Within HSE06 hybrid DFT, a two-dimensional (2D) nanosheet of B1 P1 (space group P63/mmc) (layer count 2) is found to have a calculated lowest direct band-gap energy E_dir of 0.835 eV. In experiments on B1 P1 (F-43m), the smallest direct gap is 4.25 eV (film, photo- and electroreflectance).

The (010) surface plane of Al4 As1 P2 Sb1 (space group Cm) (t_film = 6.1 Å) was studied in HSE06 hybrid DFT (remark: doubtful: the step to a band edge, which was taken from another method's bands, may not hold here), where its calculated lowest direct band-gap energy E_dir equals 0.840 eV.

Within HSE06@PBE, the (100) surface plane of Al2 As2 B1 Sb1 (space group Imm2) (t_film = 7.8 Å) is found to have a calculated lowest direct band-gap energy E_dir of 1.379 eV.

Within DFT-LDA, the (001) surface of diamond cubic Si (space group Fd-3m) (10.9 Å film, hydrogen-capped) is found to have a calculated lowest direct band-gap energy E_dir of 1.081 eV. As measured, bulk Si (Fd-3m) has a smallest direct gap of 3.37 eV (298 K).

The (100) surface plane of O4 Si1 Ti1 (space group Cmmm) (t_film = 6.3 Å) was studied in HSEsol, where its calculated lowest direct band-gap energy E_dir equals 5.096 eV.

The (0001) surface plane of β-Si3N4 (t_film = 5.8 Å) was studied in revPBE+D3(BJ), where its calculated lowest direct band-gap energy E_dir equals 2.406 eV. Measurements on bulk Si3N4 (cubic spinel, Fd-3m) find a band gap of 4.8 eV (powder, soft X-ray absorption and emission spectroscopy).

S1 Se5 Sn3 (space group R3) was studied in RPBE+D3, where its calculated lowest direct band-gap energy E_dir equals 0.825 eV. When S1 Se5 Sn3 (alloy, P-3m1) is measured, the optical gap is 1.41 eV (300 K, piezoreflectance).

Within HSE06@PBE, the (010) surface plane of Hf1 O4 Si1 (space group Cmmm) (t_film = 9.7 Å) is found to have a calculated lowest direct band-gap energy E_dir of 3.145 eV.

The (11-20) surface plane of Al1 In1 O3 (space group R3c) (t_film = 5.2 Å) was studied in vdW-DF, where its calculated lowest direct band-gap energy E_dir equals 1.714 eV.

Be2CdZnTe3Se (space group Cm) was studied in HSE06@PBE, where its calculated lowest direct band-gap energy E_dir equals 2.438 eV.

The (11-20) surface plane of Cd1 S2 Zn1 (space group P3m1) (t_film = 9.8 Å) was studied in revPBE, where its calculated lowest direct band-gap energy E_dir equals 2.141 eV.

Bi4 S3 Te3 (space group C2/m) was studied in r2SCAN+D4, where its calculated lowest direct band-gap energy E_dir equals 0.409 eV. As measured, Bi2Te1.5S1.5 (alloy, R-3m) has a band gap of 0.2 eV (ARPES at 10-80 K).

Within GGA-PBEsol, Mg1 O3 Sn2 (space group P21/m) is found to have a calculated lowest direct band-gap energy E_dir of 1.104 eV.

Cl1 Cu1 Te2 (space group P21/c) was studied in PBE+D3, where its calculated lowest direct band-gap energy E_dir equals 0.593 eV.

The (11-20) surface of CuPt-ordered InGaAs2 (space group R3m) (6.2 Å film) was studied in HSE06 hybrid DFT, where its calculated lowest direct band-gap energy E_dir equals 1.225 eV. In the lab, Ga0.5In0.5As (alloy, F-43m) shows a band gap of 0.72 eV (polycrystal, 300 K, direct, n = 5e16 to 2.5e18 cm-3, photoconductivity).

The (11-20) surface of In4AlP3As2 (space group R3m) (6.3 Å film) was studied in HSE06 hybrid DFT, where its calculated lowest direct band-gap energy E_dir equals 1.422 eV.